Computed values

Compound & Space group & System & experimental value & Method & Remark & Result \\
\hline
Na2LiSbO4 & P-6m2 & biaxially strained by -0.5% in the (0001) plane & - & MACE-MPA-0 (machine-learned potential) & without LO-TO splitting & highest zone-center phonon 793 cm⁻¹ \\
NbMoC2 & P4/mmm & - & - & r2SCAN meta-GGA & - & formation energy -0.30 eV per atom \\
zincblende BeSe & - & -2.4% [111] uniaxial strain & - & PBE+D3(BJ) & - & static dielectric constant 7.6 \\
orthorhombic tridymite (SiO2) & C222_1 & +1.5% [100] uniaxial strain & - & DFT (PBE) & - & mean transverse strain 0.239 % \\
NaLiTa2O6 & Cmmm & - & - & DFT (PBEsol) & - & density 6.972 g/cm³; mean distance to the nearest neighbour 2.068 Å; lattice constant a 7.659 Å; lattice constant b 7.695 Å; lattice constant c 3.942 Å; mean distance from the Na site to its 12 nearest neighbours 2.758 Å \\
Y2In5N7 & R-3m & - & - & DFT-LDA & - & formation energy -0.65 eV per atom \\
BaSrRu2O6 & P4/mmm & (100) biaxial strain, ε_∥ = -1.5%, ε_⊥ = 0 & - & DFT (PBEsol) & - & spin polarisation near the Fermi level 6.87 %; energy relative to the unstrained cell 8.713 meV/atom; mean in-plane stress, positive in tension -6.939 GPa \\
InGaPAs & Cm & -1.5% biaxial strain in the (001) plane & - & HSE06@PBE & - & theoretical smallest direct gap 0.844 eV \\
BaAu2 & P6/mmm & - & - & DFT (PBEsol) & - & lowest optical phonon at the zone centre (negative if imaginary) 50.35 cm⁻¹ \\
ordered Sn0.75Si0.25C & P-43m & (001) biaxial strain, ε_∥ = +1.5%, ε_⊥ = 0 & - & DFT (PBE) & - & energy relative to the unstrained cell 6.420 meV/atom; mean in-plane stress, positive in tension 4.652 GPa \\
WSi2 & Fm-3m & - & WSi2 (I4/mmm): volume 13.48 Å³/atom (diffraction) & DFT (PBEsol) & - & volume 16.6 Å³ per atom \\
YScTa2O8 & P2 & -1.6% uniaxial strain along [010] & - & DFT (PBEsol) & doubtful & hole mass (harmonic mean over directions) 2.093 m_e \\
B2NP & Cmm2 & at a pressure of 3 GPa & - & PBEsol0 & - & theoretical band gap 1.38 eV \\
MgCd2ZnO4 & Pm & biaxially strained by -0.8% in the (100) plane & - & DFT (PBEsol) & - & hole mass (harmonic mean over directions) 0.358 m_e; energy relative to the unstrained cell 0.687 meV/atom; mean in-plane stress, positive in tension -0.989 GPa \\
InCrCN & P4/mmm & with the lattice vectors of InTiCN & - & PW91 & - & theoretical band gap 0.00 eV \\
CuCo2O4 & R3m & +3% uniaxial strain along [0001] & - & revPBE & - & density of states within about 0.4 eV of the Fermi level 0.642 states/eV per atom; spin polarisation near the Fermi level -2.83 %; largest spin moment on one atom 2.392 μB \\